First-principles data

Compound & Symmetry & System & Functional & Remark & Result & experimental value \\
\hline
CrVO4-type VPO4 & - & - & PBEsol & not the ground state & maximum spin magnetic moment on a single atom 1.869 μB & ordered moment = 0.8 μB (for V, at 2 K, by neutron diffraction, on a powder) \\
perovskite ZrBaS3 & - & - & r2SCAN & - & Debye temperature from elastic constants 300.8 K & - \\
Sb2SSeTe & R3m & +1.5% biaxial strain in the (0001) plane & MACE-MPA-0+D3(BJ) (machine-learned potential) & - & average volume per atom 26.9 Å³/atom & - \\
YVS6 & - & sheet, +4.8% biaxial strain in its plane & SevenNet-0 (machine-learned potential) & - & ΔE vs. the undeformed cell 15.66 meV atom⁻¹; average in-plane stress (tensile positive) 1.624 N/m & - \\